Calculated properties

DFT (PBE) run on tetragonal BaO2 (I4/mmm) finished: a-axis lattice constant = 3.853 angstrom, lattice parameter c = 6.959 angstrom, theoretical density = 5.442 g cm⁻³, avg. NN distance r_NN = 1.907 angstrom; vs measured: a = 3.802, c = 6.779 Å (diffraction), density 5.43 g/cm³ (tetragonal)
DFT (PBEsol) run on GeTeO4 (Cmmm), at 15 GPa finished: a-axis lattice constant = 6.618 angstrom, b = 6.613 angstrom, lattice parameter c = 3.038 angstrom, theoretical density = 6.599 g cm⁻³, avg. NN distance r_NN = 1.919 angstrom, maximum first-shell bond length around germanium = 1.930 angstrom
DFT (PBEsol) run on BaPt5 (P6/mmm), +1% biaxial strain in the (11-20) plane finished: a-axis lattice constant = 5.560 angstrom, lattice parameter c = 4.340 angstrom, theoretical density = 16.07 g cm⁻³, avg. NN distance r_NN = 2.773 angstrom, shortest Ba–X distance (X in the first shell) = 3.180 angstrom, maximum first-shell bond length around barium = 3.527 angstrom; vs measured: unstrained BaPt5 (CaCu5 type, P6/mmm): density 16.21 g/cm³ (X-ray density, X-ray powder diffraction); unstrained BaPt5 (P6/mmm): a = 5.51, c = 4.34 Å (quoted from Pearson's handbooks)
DFT-LDA run on TaNbN2 (Pmm2, #25) finished: a-axis lattice constant = 2.850 angstrom, b = 2.918 angstrom, lattice parameter c = 5.052 angstrom, theoretical density = 11.93 g cm⁻³, avg. NN distance r_NN = 2.199 angstrom, shortest N–X distance (X in the first shell) = 2.191 angstrom
DFT (PBEsol) run on MgZnSi2N4 (Pc, #7), +1.2% uniaxial strain parallel to [010] finished: a-axis lattice constant = 5.014 angstrom, b = 5.327 angstrom, lattice parameter c = 8.067 angstrom, theoretical density = 3.966 g cm⁻³, avg. NN distance r_NN = 1.826 angstrom, shortest N–X distance (X in the first shell) = 1.743 angstrom
DFT (PBEsol) run on InGaSb2 (P3m1, #156), ε_biax = +2% in the (0001) plane finished: a-axis lattice constant = 4.543 angstrom, lattice parameter c = 7.274 angstrom, theoretical density = 5.467 g cm⁻³, avg. NN distance r_NN = 2.719 angstrom, shortest In–X distance (X in the first shell) = 2.805 angstrom, maximum first-shell bond length around indium = 2.830 angstrom
DFT (PBE) run on ScInGa2O6 (R3), +1% biaxial strain in the (0001) plane finished: a-axis lattice constant = 5.332 angstrom, lattice parameter c = 13.90 angstrom, theoretical density = 5.752 g cm⁻³, avg. NN distance r_NN = 2.000 angstrom, shortest Ga–X distance (X in the first shell) = 1.967 angstrom, maximum first-shell bond length around gallium = 2.167 angstrom
DFT (PBEsol) run on Li6CoBi2 (P-62m, #189) finished: a-axis lattice constant = 7.905 angstrom, lattice parameter c = 3.086 angstrom, theoretical density = 5.156 g cm⁻³, avg. NN distance r_NN = 2.743 angstrom